| formula | space group | case | observed | theory | remark | result |
|---|---|---|---|---|---|---|
| orthorhombic Rh-Sn compound RhSn | Pnma, no. 62 | ε_biax = +2.4% in the (100) plane | - | DFT (r2SCAN) | - | near-Fermi-level density of states (DOS, window half-width ≈ 0.2 eV) 0.391 states/eV per atom; E(ε) − E(0) 9.174 meV/atom; avg. in-plane stress (+ = tension) 3.330 GPa |
| rhombohedral Zr-Mn-Zn-Hg compound ZrMnZn3Hg | R3m, no. 160 | uniaxial strain ε = +2.4% along [0001] | - | PET-OMat-S (machine-learned potential) | - | volume per atom 17.4 Å3/atom |
| Hf2W7 | P-3m1 | - | - | DFT (r2SCAN) | - | volume per atom 16.8 Å3/atom |
| tetragonal V-Ru-Ni compound V5Ru4Ni | P4/mmm, no. 123 | - | - | PET-OMat-S (machine-learned potential) | - | formation enthalpy -0.19 eV per atom |
| cubic Mn-Cu-In compound MnCu4In | F-43m, no. 216 | ferromagnetic alignment | MnCu4In (P63mc): ordered moment = 4.5 μB (for Mn, at 22 K, by neutron diffraction) | AM05 | - | near-Fermi-level density of states (DOS, window half-width ≈ 0.4 eV) 0.372 states/eV per atom; spin polarization P close to the Fermi level 7.58 %; largest atomic spin magnetic moment 3.824 Bohr magnetons |
| cubic Nb-Pt compound NbPt2 | Fd-3m, no. 227 | - | - | DFT (r2SCAN) | doubtful: two programs disagree under PBEsol | elastic stiffness coefficient c11 373.9 GPa; VRH Poisson's ratio 0.298; longitudinal sound speed in the polycrystalline material 5.108 km s⁻¹ |
| tetragonal KLaZrSnO6 | P-42c, no. 112 | - | - | DFT (r2SCAN) | - | formation enthalpy -2.96 eV per atom |
| Zr3Co2Ga3 | P-62m | +2.25% shear strain between [1-100] and [0001] | - | DFT (r2SCAN) | - | mean nearest-neighbour distance 2.629 angstrom; minimum first-shell distance around Co 2.599 angstrom; longest Co bond length in the first coordination shell 2.675 angstrom |
| orthorhombic zirconium platinum nickel silicide Zr2PtNiSi4 | Cmc2_1, no. 36 | ε_biax = +1.5% in the (001) plane | - | DFT (r2SCAN) | - | calculated band-gap energy 0.00 eV |
| tetragonal CaCu2GeS4 | I-42m, no. 121 | - | - | DFT (r2SCAN) | - | optical absorption threshold at 10 per micron 2.276 eV; R at 589 nm 27.58 %; refractive index at 589 nm 3.203; refractive index at 193 nm 2.205; k (193 nm) 1.329 |
| monoclinic iron zirconium silicide Fe4Zr5Si3 | C2, no. 5 | - | - | DFT-PBEsol | - | formation enthalpy -0.15 eV per atom |
| CoIn2 | Fddd | +1.5% uniaxial strain along [001] | - | r²SCAN+SOC | - | calculated band-gap energy 0.00 eV |
| FeGe2SeTe2 | Immm | - | - | PET-OMat-S (machine-learned potential) | not the ground state | K0 51 GPa |
| CaPt2Au4 | I4/mmm | +2.4% uniaxial strain along [110] | - | DFT (LDA) | - | near-Fermi-level density of states (DOS, window half-width ≈ 0.2 eV) 0.412 states/eV per atom |
| MgCu2-type ScNi2 | - | - | volume = 13.84 Å³/atom (diffraction) | DFT (r2SCAN) | - | volume per atom 13.4 Å3/atom |
| Fe2Pt2PdNi | P4mm | - | - | EAM (force field) | without LO-TO splitting | maximum zone-center phonon frequency (no LO-TO splitting) 244 1/cm |
| tetragonal lithium tetrachlorogallate | I-4, no. 82 | - | - | PET-MAD-S 1.6 (machine-learned potential) | - | elastic stiffness coefficient c44 8.07 GPa; VRH Poisson's ratio 0.233; longitudinal sound speed in the polycrystalline material 2.399 km s⁻¹; transverse elastic wave velocity in the polycrystal 1.415 km s⁻¹; Debye characteristic temperature from elastic data 155.9 K |
| orthorhombic Zr-Au-Ag compound Zr2AuAg | Pmma, no. 51 | - | - | PET-OMAD-S (machine-learned potential) | - | lowest optical phonon frequency at Γ (imaginary shown as negative) 51.23 1/cm |
| triclinic C5H7N11O6 | P-1, no. 2 | external pressure of 2 GPa | C5H7N11O6 (P-1) at ambient pressure: volume = 9.97 Å³/atom (150 K, diffraction) | PET-OMAD-S+D3(BJ) (machine-learned potential) | - | volume per atom 8.8 Å3/atom |
| monoclinic Co-Pd-Ni compound CoPdNi4 | C2/m, no. 12 | uniaxial strain ε = -1.5% along [100] | - | DFT-PBEsol | - | volume per atom 11.1 Å3/atom |
| Sn2SeTe | - | sheet, +1% biaxial strain in its plane | - | vdW-DF3-opt2 | - | IP 4.60 eV |
| tetragonal Zr-Pt-Cu compound ZrPt5Cu2 | I4/mmm, no. 139 | - | - | SevenNet-l3i5 (machine-learned potential) | - | elastic stiffness coefficient c44 85.16 GPa; VRH Poisson's ratio 0.343; longitudinal sound speed in the polycrystalline material 4.216 km s⁻¹; transverse elastic wave velocity in the polycrystal 2.060 km s⁻¹; Debye characteristic temperature from elastic data 278.6 K |
| tetragonal cobalt aluminum germanide Co5Al4Ge | P4/mmm, no. 123 | collinear AFM, moments changing sign from one (100) plane to the next | - | DFT (r2SCAN) | - | near-Fermi-level density of states (DOS, window half-width ≈ 0.4 eV) 0.342 states/eV per atom; largest atomic spin magnetic moment 0.727 Bohr magnetons |
| CsCl-type rhodium aluminide | - | ε_biax = -0.75% in the (001) plane | - | LAK | - | volume per atom 13.5 Å3/atom |
| monoclinic Fe-Co-Ga compound FeCo6Ga3 | P2_1/m, no. 11 | - | - | DFT-PBEsol | - | K0 203 GPa |
| In2AlSe4 | I-4 | - | - | DFT-PBEsol | - | volume per atom 28.2 Å3/atom |
| rhombohedral tantalum tin sulfide TaSn2S6 | R-3, no. 148 | - | - | rVV10 | without LO-TO splitting | maximum zone-center phonon frequency (no LO-TO splitting) 338 1/cm |
| orthorhombic Ag5PS4Cl2 | Amm2, no. 38 | - | - | DFT (LDA) | doubtful: it includes the strain energy of another functional's geometry | formation enthalpy -0.35 eV per atom |
| tetragonal zirconium molybdenum nickel germanide ZrMoNi2Ge4 | P4mm, no. 99 | - | - | DFT (r2SCAN) | - | near-Fermi-level density of states (DOS, window half-width ≈ 0.2 eV) 0.500 states/eV per atom; spin polarization P close to the Fermi level -35.85 %; largest atomic spin magnetic moment 0.347 Bohr magnetons |
| AlB2-type chromium diboride | - | ε_biax = -1.5% in the (0001) plane | - | vdW-DF-cx | - | magnetization M 0.26 μ_B/atom |
| monoclinic GaAl5P4As2 | Cm, no. 8 | ε_biax = +1% in the (001) plane | - | DFT-PBEsol | - | electron effective mass m* 0.24 m_0 |
| triclinic Ag4B4TeSSe6 | P1, no. 1 | - | - | hybrid DFT (HSE06) | - | calculated band-gap energy 2.34 eV |